Cu3TeF8 (No. 21) | r²SCAN | density of states within about 0.4 eV of the Fermi level: 0.350 states/eV per atom | spin polarisation near the Fermi level: -93.64 % | largest spin moment on one atom: 0.327 μB
Mg4S2SeTe (P3m1) | HSE | calculated smallest direct gap: 2.331 eV
FeCo4Pt6Rh intermetallic (No. 25) | GGA-PBEsol | magnetic moment: 1.05 μB per atom
NaTaI6 (C2/m), -1% biaxial strain in the (010) plane | r2SCAN+D3(BJ) | energy relative to the unstrained cell: 0.868 meV/atom | mean in-plane stress, positive in tension: -0.353 GPa
Zr5Si4 (zirconium silicide) (No. 166), ε_biax = +0.75% in the (0001) plane | GGA-PBEsol | volume: 19.7 Å³ per atom
ZnV4C2As (No. 187), [11-20] axis strained uniaxially by -0.75% | HSE12s | calculated band gap: 0.00 eV
W6PtRh intermetallic (No. 123) | LDA (VWN) | density of states within about 0.2 eV of the Fermi level: 0.905 states/eV per atom
Ta2WCo9 intermetallic (No. 160) | GGA-PBEsol | density of states within about 0.4 eV of the Fermi level: 0.972 states/eV per atom
GaInSSe, two-dimensional crystal | r²SCAN (remark: doubtful) | electron affinity: 3.56 eV
Li3CuI4 (Amm2) | rev-vdW-DF2 | calculated band gap: 2.08 eV
TiCoNi2 intermetallic (No. 123) | mBEEF | magnetic moment: 0.21 μB per atom
ordered AlAs0.375Sb0.625 (No. 160), pressurized to 8 GPa | GGA-PBEsol (remark: doubtful: the gap is so narrow that the bands may be inverted) | electron effective mass: 0.34 electron masses
anti-CdI2-type Ti2O (P-3m1) | r²SCAN | lattice constant a: 2.957 Å | lattice constant c: 4.820 Å | density: 5.082 g/cm³ | mean distance to the nearest neighbour: 2.145 Å; vs measured: a = 2.96 Å (anti-CdI2 type, 298 K), density = 5 g/cm³ (hexagonal, X-ray density)
InAlSe2 (R-3m) | optB88-vdW | calculated band gap: 0.00 eV
HfSn2PtS8 (hafnium tin platinum sulfide) (No. 156), ε_biax = +2.4% in the (0001) plane | TM | median energy of the optical transitions: 4.235 eV
Hf2WPt (P4/mmm) | HSE | formation energy: -0.56 eV per atom
α-TeO2 (P41212), +3% biaxial strain in the (001) plane | HSE | calculated smallest direct gap: 4.066 eV | median energy of the optical transitions: 7.765 eV | energy relative to the unstrained cell: 4.881 meV/atom | mean in-plane stress, positive in tension: 1.971 GPa; vs measured: unstrained TeO2 (alpha-TeO2 (paratellurite), P41212): smallest direct gap = 3.79 eV (powder, diffuse reflectance spectroscopy)
TaTi intermetallic (No. 129), ε_biax = -3% in the (100) plane | SevenNet-l3i5 (machine-learned potential) | energy relative to the unstrained cell: 6.423 meV/atom | mean in-plane stress, positive in tension: -1.754 GPa
La2SnBr2 (R-3m) | PET-OMat-S+D3(BJ) (machine-learned potential) | lowest optical phonon at the zone centre (negative if imaginary): 63.66 cm⁻¹
In4SnTe4 (indium tin telluride) (No. 205) | GGA-PBEsol | electron effective mass: 0.08 electron masses
ZnMgSe2 (Cm), Cm order | HSE | density: 4.163 g/cm³ | mean distance to the nearest neighbour: 2.497 Å | lattice constant a: 13.43 Å | lattice constant b: 8.238 Å | lattice constant c: 9.800 Å | β of the conventional cell: 133.2 °
HfRh5 (Cmmm), -1% biaxial strain in the (001) plane | r²SCAN | density of states within about 0.2 eV of the Fermi level: 1.070 states/eV per atom | energy relative to the unstrained cell: 3.433 meV/atom | mean in-plane stress, positive in tension: -3.891 GPa
W2V2S7Te (No. 156) | rev-vdW-DF2 | volume: 18.4 Å³ per atom
C2H6Br5SeTa (Cmc21), at 2 GPa | PET-OMat-S+D3(BJ) (machine-learned potential) | volume: 17.3 Å³ per atom
Sr2Cu3O5 (strontium copper oxide) (No. 65) | r²SCAN | volume: 13.2 Å³ per atom
La2Ni2Au (Cmmm), -1.6% biaxial strain in the (001) plane | MACE-MPA-0 (machine-learned potential) | volume: 21.6 Å³ per atom
PbLa2Se3 (lead lanthanum selenide) (No. 164) | BLYP | density of states within about 0.2 eV of the Fermi level: 0.634 states/eV per atom
HfTiMoPd intermetallic (No. 99), ε_biax = +3.6% in the (001) plane | GAM | density of states within about 0.2 eV of the Fermi level: 0.830 states/eV per atom | mean Fermi velocity: 3.419 10⁵ m/s | energy relative to the unstrained cell: 35.84 meV/atom | mean in-plane stress, positive in tension: 9.186 GPa
VCu3 (Fm-3m) | GGA-PBEsol | formation energy: 0.15 eV per atom
PrRhSi (praseodymium rhodium silicide) (No. 129), using the PrCoSi cell parameters | PBEsol+SOC | magnetic moment: 0.74 μB per atom
Hf4N2O5 (No. 108) | r2SCAN+D3(BJ)-ATM | formation energy: -3.22 eV per atom
Mn5Si2Al (No. 139) | HISS | magnetic moment: 2.03 μB per atom